Simulation summary

| compound | space group | case | theory | remark | result | experimental value |
|---|---|---|---|---|---|---|
| MnPdNi6 | P4/mmm | - | LDA | - | density of states within about 0.2 eV of the Fermi level 1.643 states/eV per atom; spin polarisation near the Fermi level -18.12 %; largest spin moment on one atom 2.664 μB | - |
| orthorhombic Ti3W4Ta | Cmmm, #65 | - | WC | - | density of states within about 0.2 eV of the Fermi level 1.176 states/eV per atom | - |
| tetragonal MoWN | I-4m2, #119 | - | PBEsol | - | density of states within about 0.2 eV of the Fermi level 0.646 states/eV per atom | - |
| NiAs-type CrSb | - | [11-20] axis strained uniaxially by +2% | LDA | - | density of states within about 0.2 eV of the Fermi level 0.582 states/eV per atom; mean Fermi velocity 4.540 10⁵ m/s; spin polarisation near the Fermi level 29.66 %; largest spin moment on one atom 3.002 μB | unstrained CrSb (P63/mmc): ordered moment 2.48 μB (single crystal, for Cr, 1.5 K, single-crystal neutron diffraction) |
| monoclinic FeNi3 | P2/m, #10 | - | PBE | - | density of states within about 0.2 eV of the Fermi level 1.058 states/eV per atom; spin polarisation near the Fermi level -70.53 %; largest spin moment on one atom 2.638 μB | Fe0.25Ni0.75 (Pm-3m): ordered moment 3.1 μB (single crystal, for Fe, 300 K, atomically ordered, neutron scattering) |
| cubic BP | Fm-3m, #225 | - | PBEsol | - | density of states within about 0.2 eV of the Fermi level 0.374 states/eV per atom; mean Fermi velocity 10.94 10⁵ m/s; energy relative to the zinc blende structure 981.9 meV/atom | - |
| tetragonal CuPbPF | P4/mmm, #123 | - | r2SCAN | - | density of states within about 0.2 eV of the Fermi level 0.189 states/eV per atom; mean Fermi velocity 10.74 10⁵ m/s | - |
| orthorhombic VTi4CN4 | Immm, #71 | +0.8% equibiaxial strain in (001) | revPBE | - | density of states within about 0.2 eV of the Fermi level 0.488 states/eV per atom | - |
| tetragonal Ga6GdNa | P4/mmm, #123 | - | LDA | - | density of states within about 0.2 eV of the Fermi level 0.531 states/eV per atom; spin polarisation near the Fermi level -9.51 %; largest spin moment on one atom 6.932 μB | - |
| monoclinic CoIr2Ru3 | C2/m, #12 | +0.5% equibiaxial strain in (100) | PBEsol | - | density of states within about 0.2 eV of the Fermi level 1.054 states/eV per atom; spin polarisation near the Fermi level -0.88 %; largest spin moment on one atom 0.637 μB; energy relative to the unstrained cell 1.386 meV/atom; mean in-plane stress, positive in tension 3.472 GPa | - |
| SnGe | F-43m | - | RPBE | doubtful | density of states within about 0.2 eV of the Fermi level 0.061 states/eV per atom | - |
| rhombohedral TaNb4N5 | R-3m, #166 | - | PBE | - | density of states within about 0.2 eV of the Fermi level 0.453 states/eV per atom | - |